First-principles data

| Formula | Space group | System | lab value | Method | V/N [Å³ per atom] |
|---|---|---|---|---|---|
| Fe3CoAl4 | P4/mmm | - | - | GGA-PBEsol | 11.4 |
| hcp Al | P63/mmc | - | Al (Fm-3m): volume 16.41 Å³/atom (diffraction) | r²SCAN | 16.0 |
| C12H4F4Cl2O2 | P-1 | at 1 GPa | - | DFT-LDA | 10.2 |
| MnBSi | P2_1/m | - | - | GGA-PBEsol | 9.7 |
| ZnS | P3m1 | - | ZnS (16-layer polytype, P63mc): volume 19.78 Å³/atom (diffraction) | Stillinger-Weber (force field) | 19.8 |
| Cd2SnGeAs4 | I-42m | - | - | r²SCAN | 26.8 |
| ε-InSe | P-6m2 | +3.6% uniaxial strain along [11-20] | - | r2SCAN+D3(BJ) | 30.0 |
| FeCoAl2 | I4_1/amd | - | - | EAM (force field) | 13.2 |